DFT results

compound; symmetry; case; measured; functional; remark; volume per atom [Å³/atom]
InNaO; P4/mmm; (110) biaxial strain, ε = +0.75%; -; GGA-PBEsol; -; 16.8
In3Ga4N7; R3m; -; -; GGA-PBEsol; -; 13.1
Cs5Cl4I; P4/mmm; -; -; GGA-PBE; -; 46.0
LaGaO3 (lanthanum gallium oxide); Imma; (010) biaxial strain, ε = -0.8%; unstrained LaGaO3 (Pnma): volume = 11.74 Å³/atom (diffraction); PET-MAD-S 1.6 (machine-learned potential); -; 11.7
Au; Fm-3m; +3% biaxial strain in the (001) plane; unstrained Au (Fm-3m): volume = 16.88 Å³/atom (293 K, diffraction); GGA-PBE; -; 18.1
BaHfN2; R3m; -; -; MACE-MPA-0 (machine-learned potential); -; 20.2
KI; Fm-3m; -; volume = 43.78 Å³/atom (diffraction); r²SCAN; -; 44.6
HfZr2TiO8; Amm2; -; -; GGA-PBEsol; -; 10.7
cubic caesium lead bromide; Pm-3m; uniaxial [110] strain of +1.5%; unstrained CsPbBr3 (Pm-3m): volume = 40.45 Å³/atom (diffraction); PET-OMAD-S (machine-learned potential); -; 40.6
delta-hafnium(III) nitride; -; -; volume = 11.53 Å³/atom (diffraction); r²SCAN; -; 11.6
BaSrTi2O6 (BST 50/50); P4/mmm; -; -; PET-OMAD-S (machine-learned potential); doubtful: the cells may differ in a second way, such as a distortion that only some of them made, so their differences needn't come from the stated change; 12.2
Si5Ge3; P-43m; -; -; PBE+D2; -; 20.6
hexagonal boron nitride; -; at 4.5 GPa; BN (P63/mmc) at ambient pressure: volume = 9.04 Å³/atom (diffraction); GFN1-xTB (tight binding); -; 7.9
Co3NiSi8; C2/m; uniaxial [001] strain of -2.4%; -; r²SCAN+rVV10; -; 12.4
cubic gallium mononitride; -; uniaxial [001] strain of +1.6%; unstrained GaN (P63mc): volume = 11.52 Å³/atom (diffraction); PET-OMAD-S (machine-learned potential); -; 11.4
hcp elemental lithium; P6_3/mmc; -; volume = 21.34 Å³/atom (78 K, diffraction); GGA-PBEsol; -; 20.2